Crystal	Symmetry	Case	Theory	Remark	Result	measured
monoclinic ordered Cd0.25Zn0.75O (010) surface	Cm, No. 8	8.3 Å slab	DFT-PBEsol	-	conduction band minimum below the vacuum level 4.94 eV	-
ZrSnS4	P2/m	sheet, 2 layers	r2SCAN+rVV10	-	ionization energy 6.94 eV	-
sederholmite (nickel selenide)	-	(10-10)-oriented surface, 15.8 Å slab	DFT-r2SCAN	-	γ_surf 0.54 J/m2	-
trigonal Ge3N4 (germanium nitride)	P31c, No. 159	neutral interstitial H, simulation box of 28 atoms	PBE+D3(BJ)	-	theoretical largest energy gap near the Fermi level 1.852 eV; theoretical energy gap between occupied and unoccupied states 0.000 eV	-
cubic AgSn2	Fm-3m, No. 225	-	optB86b-vdW	doubtful	DOS within ~0.2 eV of EF 0.573 states/eV per atom; ⟨vF⟩ 9.967 10⁵ m/s	-
rhombohedral ordered HgS0.5Te0.5	R3m, No. 160	-	MACE-MPA-0 (machine-learned potential)	-	volume 32.2 Å3/atom	-
cubic Hf2ReZn (110) surface	Fm-3m, No. 225	9.2 Å slab	DFT-PBEsol	-	DOS within ~0.2 eV of EF 0.738 states/eV per atom	-
Rb4HCl3	P4/mmm	Se substituting for Cl (site 1 of 2), 1 in 12	PBE+D3(BJ)	doubtful: it includes the strain energy of another functional's geometry	substitutional energy 3.48 eV	-
Pd4Se	P-421c	(001) surface, 5.6 Å film	DFT-PBEsol	-	DOS within ~0.2 eV of EF 0.822 states/eV per atom	-
orthorhombic TiCoSi	Pnma, No. 62	-	SevenNet-l3i5 (machine-learned potential)	-	volume 12.9 Å3/atom	-
rhombohedral Pb4S2SeTe (11-20) surface	R3m, No. 160	4.4 Å slab	r2SCAN0	-	ionization energy 5.70 eV	-
Cs2SBr3I3	R3m	-	DFT (LDA)	-	volume 34.4 Å3/atom	-
TaMoS2Te2	P3m1	Bi substituting for Te (next to 3 Mo), 25% Bi	PBE+D3(BJ)	doubtful	DOS within ~0.4 eV of EF 0.610 states/eV per atom	-
trigonal ordered Ga0.5Al0.5As	P3m1, No. 156	Sn incorporated on the Ga sublattice (site 3 of 3), site fraction 1/9	DFT (LDA)	doubtful	theoretical largest energy gap near the Fermi level 0.470 eV	-
CrNi3	I4/mmm	-	DFT-PBEsol	not the ground state	magnetization M 0.28 μ_B/atom	-
rhombohedral BaHfSbBi (11-20) surface	R3m, No. 160	4.4 Å slab	DFT-PBE	-	average nearest-neighbor distance 3.011 angstrom; film thickness measured between the outermost atomic centers 2.741 angstrom; minimum interatomic distance 2.824 angstrom	-
monoclinic Pb3Sn2S5	C2/m, No. 12	-	DFT (LDA)	-	theoretical energy gap between occupied and unoccupied states 0.079 eV	-
orthorhombic Hf2SiGeO8	Fmm2, No. 42	-	DFT-PBEsol	-	formation energy per atom -2.76 eV/atom	-
rhombohedral Ca2N (dicalcium nitride)	R-3m, No. 166	-	DFT-PBE	-	volume 24.1 Å3/atom	volume = 24.02 Å³/atom (298 K, diffraction)
monoclinic HfZr4Ta2N7	C2/m, No. 12	-	DFT-PBE	-	DOS within ~0.4 eV of EF 0.344 states/eV per atom	-
EuGe2-type calcium disilicide	-	-	DFT-PBE	-	lattice constant a 3.890 angstrom; unit-cell edge length c 4.927 angstrom; D_calc 2.476 g/cm3; average nearest-neighbor distance 2.612 angstrom; minimum interatomic distance 2.401 angstrom	a = 3.85, c = 5.2 Å (diffraction); CaSi2 (R-3m): density = 2.5 g/cm³ (298 K)
trigonal Ga2AlP3	P3m1, No. 156	-	DFT-PBE	-	lattice constant a 3.882 angstrom; unit-cell edge length c 19.17 angstrom	-
orthorhombic Mn2FeGe (100) surface	Ama2, No. 40	4.2 Å slab	DFT-PBE	-	average nearest-neighbor distance 2.499 angstrom; film thickness measured between the outermost atomic centers 2.586 angstrom; minimum interatomic distance 2.367 angstrom	-
Co (cobalt)	-	(111) film, t ≈ 8 Å, outermost Co atoms replaced with Fe	DFT-PBEsol	-	WF 5.28 eV	-
fluorite-type nickel disilicide (111) surface	-	18.7 Å slab	optB88-vdW	doubtful: it includes the strain energy of another functional's geometry	γ_surf 1.11 J/m2	-
rhombohedral Zn2AsBr (11-20) surface	R3m, No. 160	8.1 Å slab	DFT (LDA)	-	γ_surf 0.32 J/m2	-
monoclinic BiInSb2Te6	Cm, No. 8	-	PET-OMat-S (machine-learned potential)	doubtful: it includes the strain energy of another functional's geometry	formation energy per atom -0.16 eV/atom	-
tetragonal CaCo2Ge2 (101) surface	I4/mmm, No. 139	11.1 Å slab	optB86b-vdW	-	WF 4.50 eV	-
inverse spinel magnesium gallate	Imma, No. 74	neutral antisite Ga on the Mg sublattice, 28-atom simulation cell, with respect to the elemental phases	vdW-DF2	doubtful: it includes the strain energy of another functional's geometry	ΔEf 4.66 eV	-
wolframite-type scandium niobate (001) surface	-	5.1 Å slab	DFT-HSE06	-	conduction band minimum below the vacuum level 3.51 eV	-
trigonal WSSe	P-3m1, No. 164	sheet, 1-layer	DFT-PBE	-	theoretical band gap 1.79 eV	WSSe (P3m1): optical gap = 1.9 eV (film, 1 layer, 0 K, photoluminescence)
rhombohedral ordered Ge0.5Si0.5C (11-20) surface	R3m, No. 160	film thickness: 9.5 Å, termination: H	HSE06@PBE	-	theoretical band gap 3.06 eV	-